When TaCoAl2(110) surface (P4/mmm, No. 123) (12.0 Å slab) is calculated with GGA-PBEsol, the N(E) within ~0.2 eV of EF is 0.491 states/eV per atom, the electron spin polarization in an energy window around EF is -11.30 % and the maximum spin magnetic moment on a single atom is 0.560 μB.
We ran HSE06 on ScZrRuGa(110) surface (P4mm, No. 99) (9.2 Å slab) (remark: doubtful: it includes the strain energy of another functional's geometry) and found that its E_surf is 1.85 J/m^2.
We ran HSE06+D3(BJ) on an indium dopant on a titanium site (InTi) in ZrTiSeTe3 (Pm, No. 6) (1/4 substitution) (remark: doubtful: it includes the strain energy of another functional's geometry) and found that its ΔE_sub is 2.40 eV.
We ran r²SCAN on the (001) surface of AgFeO2 (C2/c) (9.9 Å film) (remark: doubtful: it includes the strain energy of another functional's geometry) and found that its E_surf is 0.34 J/m^2.
When the (010) surface of Sc6Ir5Pt (Cmmm) (6.6 Å film) is calculated with GGA-PBEsol, the E_surf is 2.05 J/m^2.
We ran r²SCAN on the (100) surface of VCoPtPd (I-4m2) (7.5 Å film) (remark: doubtful) and found that its electron work function is 4.66 eV.
When NpSeO5 (P21/m) is calculated with MACE-MPA-0+D3(BJ) (machine-learned potential), the mean atomic volume is 15.3 Å3/atom. As measured, it has a volume of 15.07 Å³/atom (296 K, diffraction).
We ran GGA-PBEsol on a manganese dopant on an iron site (MnFe) in Sr2FeNiO6 (Fm-3m, No. 225) (1/4 substitution) (remark: doubtful) and found that its electron spin polarization in an energy window around EF is -2.51 % and its net spin magnetisation per cell is 14.75 μB.